NdZnB5O10 (P21/c): theory against experiment

Volume: calculated: DFT (r2SCAN) 9.18 Å³/atom | lab: 9.18 Å³/atom (diffraction)